First-principles data

Compound & Space group & System & Functional & Remark & Result & measured \\
\hline
cadmium selenide (CdSe) & Fm$\bar{3}$m, No. 225 & - & DFT (r2SCAN) & - & atomic volume 23.1 Å3/atom & CdSe (P63mc): volume 28.05 Å³/atom (diffraction) \\
wurtzite indium arsenide & - & -1.5% isotropic strain within the (0001) plane & GFN1-xTB (tight binding) & - & atomic volume 27.6 Å3/atom & unstrained InAs (F-43m): volume 27.79 Å³/atom (diffraction) \\
W$_{5}$Ti$_{2}$ & Fmmm, No. 69 & - & DFT-PBEsol & - & density of states within about 0.2 eV of the Fermi energy 0.839 states/eV per atom & - \\
YCrB4 & Pbam & - & DFT-PBE & - & calculated E$_{CBM}$ − E$_{VBM}$ over the mesh k-points only (may exceed the true E$_{g}$, taken as 0 if below 0.1 eV) 0.13 eV & - \\
NbRu & Cmmm & - & revPBE & - & density of states within about 0.2 eV of the Fermi energy 1.209 states/eV per atom; mean Fermi velocity ⟨v$_{F}$⟩ 4.520 10⁵ m/s & - \\
tetragonal pentatantalum trisilicide & - & +0.5% isotropic strain within the (001) plane & SevenNet-l3i5 (machine-learned potential) & - & atomic volume 16.1 Å3/atom & unstrained Ta5Si3 (I4/mcm): volume 15.44 Å³/atom (diffraction) \\
AlCuCdNi & F$\bar{4}$3m, No. 216 & in the NiPtCuAl lattice & DFT-PBE & - & density of states within about 0.2 eV of the Fermi energy 0.357 states/eV per atom; mean Fermi velocity ⟨v$_{F}$⟩ 8.908 10⁵ m/s; max. atomic spin moment m$_{s}$ 0.000 Bohr magnetons & - \\
L10 IrV & P4/mmm, No. 123 & (001) in-plane biaxial strain of +1.5%, no out-of-plane cell relaxation & DFT-PBE & - & calculated electronic band gap 0.00 eV & - \\
AsTaSe$_{4}$ & - & nanosheet & hybrid DFT (HSE06) & doubtful & electron work function 5.33 eV & - \\
SnGe$_{3}$Te$_{4}$ & Cm, No. 8 & -1.5% isotropic strain within the (001) plane & AM05 & doubtful: this method may have relaxed the cell to another structure than the given one & strain energy 1.409 meV/atom; mean in-plane normal stress in the tension-positive convention -0.354 GPa & - \\
GeSiO4 & P63 & +1.5% uniaxial strain along [0001] & DFT-PBEsol & - & average transverse strain -0.553 % & - \\
Ti$_{3}$Hf$_{4}$N$_{7}$ & C2/m, No. 12 & uniaxial [010] strain of -1% & DFT-PBEsol & - & density of states within about 0.4 eV of the Fermi energy 0.361 states/eV per atom; strain energy 1.411 meV/atom; σ (uniaxial, tension positive) -4.332 GPa & - \\